Computed values

GGA-PBE gives RuNiGe2 (P21) (-1.5% biaxial strain in the (010) plane) an energy relative to the unstrained cell of 4.338 meV/atom and a mean in-plane stress, positive in tension of -3.350 GPa.
GGA-PBE gives BiO6RuSc2 (R3) a density of states within about 0.2 eV of the Fermi level of 0.454 states/eV per atom, a spin polarisation near the Fermi level of -97.02 % and a largest spin moment on one atom of 0.754 μB.
GGA-PBEsol predicts that NbTi (P3m1) has a lattice constant a of 2.865 Å, a lattice constant c of 14.58 Å, a density of 6.765 g/cm³, a mean distance to the nearest neighbour of 2.849 Å and a shortest distance from Nb to another atom of 2.865 Å.
PET-OMat-S (machine-learned potential) gives AlAs5Ga5N (Pm) a bulk modulus of 69 GPa.
GGA-PBEsol gives GeSb2SnTe5 (Cm) (+2% biaxial strain in the (010) plane, other dimensions held) (remark: doubtful) an energy relative to the unstrained cell of 6.061 meV/atom.
WC predicts that L12 Fe3Ni has a density of states within about 0.2 eV of the Fermi level of 1.408 states/eV per atom, a mean Fermi velocity of 2.590 10⁵ m/s, a spin polarisation near the Fermi level of 16.94 % and a largest spin moment on one atom of 1.818 μB.
TPSS predicts that half-Heusler MnNiSb (+2.4% uniaxial strain along [001], other dimensions held) has a net magnetic moment of 1.33 μB/atom. Experiment gives unstrained MnNiSb (C1_b half-Heusler, F-43m) a saturation moment per atom of 1.33 μB.
GGA-PBEsol predicts that Bi2FeO6Ru (R3) (-1.2% biaxial strain in the (0001) plane) has a density of states within about 0.2 eV of the Fermi level of 0.675 states/eV per atom, a spin polarisation near the Fermi level of 24.85 %, a largest spin moment on one atom of 3.594 μB, an energy relative to the unstrained cell of 2.519 meV/atom and a mean in-plane stress, positive in tension of -2.657 GPa.
PET-OMat-S (machine-learned potential) gives La2NiO4 (Fmmm) (-1.2% biaxial strain in the (110) plane) a volume of 13.6 Å³/atom. As measured, unstrained La2NiO4 (Cmce) has a volume of 13.46 Å³/atom (diffraction).
r²SCAN predicts that anatase hafnium oxide (I4_1/amd) (at 9 GPa) has a calculated smallest direct gap of 5.344 eV. In the lab, HfO2 (phase not stated) at ambient pressure shows a smallest direct gap of 5.9 eV.
MEAM (force field) predicts that hcp copper (P6_3/mmc) (-0.8% biaxial strain in the (0001) plane) (remark: without LO-TO splitting) has a highest zone-center phonon frequency of 220 cm-1.
GGA-PBE predicts that NiSi2 (nickel disilicide) (Fm-3m) has a lattice constant a of 5.444 Å, a density of 4.729 g/cm³ and a mean distance to the nearest neighbour of 2.357 Å. Measurements on it find a = 5.41 Å (C1 (CaF2 type)) and a density of 4.859 g/cm³ (C1, X-ray).